LaAgSb$_2$ (space group #129) by SCAN -> average volume per atom 26.4 A^3/atom
cubic perovskite TlMnCl3 (space group Pm-3m) by r2SCAN+rVV10 -> average volume per atom 24.5 A^3/atom
yttrium tritelluride (YTe$_3$) (space group #63) by r2SCAN+D4 -> average volume per atom 30.2 A^3/atom
lanthanum oxysulphate (La$_2$O$_2$(SO$_4$)) (space group #15) by DFT-LDA -> average volume per atom 13.1 A^3/atom
trinickel boride (Ni$_3$B) (space group #62) by HSE06+D3 -> average volume per atom 8.8 A^3/atom [measured: volume 9.48 Å³/atom (293 K, diffraction)]
A15 V3Sn (space group Pm-3n) by r2SCAN+D3 -> average volume per atom 15.5 A^3/atom [measured: volume 15.44 Å³/atom (diffraction)]
caesium (Cs) (space group #229) by revTPSS -> average volume per atom 120.1 A^3/atom [measured: volume 111.66 Å³/atom (78 K, diffraction)]
rock-salt SrO (space group Fm-3m) by vdW-DF2 -> average volume per atom 18.3 A^3/atom [measured: volume 17.19 Å³/atom (298 K, diffraction)]
PbVO$_3$Cl (space group #62) by revPBE+D3 -> average volume per atom 16.1 A^3/atom
CrB-type PrNi by HSE06+D3 -> average volume per atom 20.8 A^3/atom [measured: volume 22.06 Å³/atom (diffraction)]
dilanthanum trisulfide (La$_2$S$_3$) (space group #62) by PBE+D3 -> average volume per atom 24.3 A^3/atom [measured: volume 25.78 Å³/atom (diffraction)]
hcp Tm (space group P63/mmc) by HSEsol -> average volume per atom 30.0 A^3/atom [measured: volume 30.10 Å³/atom (diffraction)]
orthorhombic TiPd martensite by RPBE -> average volume per atom 16.1 A^3/atom [measured: TiPd (Pm-3m): volume 16.08 Å³/atom (diffraction)]
C14 ScFe2 (space group P63/mmc) by rev-vdW-DF2 -> average volume per atom 13.6 A^3/atom [measured: ScFe2 (Fd-3m): volume 14.53 Å³/atom (diffraction)]
ilmenite iron titanium trioxide (space group #148) by BLYP -> average volume per atom 10.8 A^3/atom [measured: volume 10.53 Å³/atom (diffraction)]
MnI2 (space group P-3m1) by HSEsol -> average volume per atom 34.1 A^3/atom
V$_5$Ge$_3$ (space group #140) by r2SCAN meta-GGA -> average volume per atom 13.9 A^3/atom [measured: V5Ge3 (P63/mcm): volume 14.23 Å³/atom (diffraction)]
BaZnOS (space group Cmcm) by LAK -> average volume per atom 20.3 A^3/atom [measured: volume 19.47 Å³/atom (240 K, diffraction)]
marcasite-type ruthenium diphosphide by SCAN -> average volume per atom 14.4 A^3/atom [measured: volume 14.42 Å³/atom (diffraction)]
B2 ScAu by r2SCAN+D3 -> average volume per atom 19.0 A^3/atom [measured: volume 19.14 Å³/atom (diffraction)]
Heusler Pd$_2$HfGa by revPBE -> average volume per atom 16.9 A^3/atom
KIO4 (space group I41/a) by DFT (PBEsol) -> average volume per atom 17.2 A^3/atom [measured: volume 17.49 Å³/atom (diffraction)]
potassium hydride (KH) (space group #225) by PET-OMATPES (a learned potential that was trained on r2SCAN), at its own relaxed structure and not DFT's -> average volume per atom 22.7 A^3/atom [measured: volume 23.15 Å³/atom (diffraction)]
bismuth tellurium chloride (BiTeCl) (space group #186) by HSE06+D3 -> average volume per atom 31.2 A^3/atom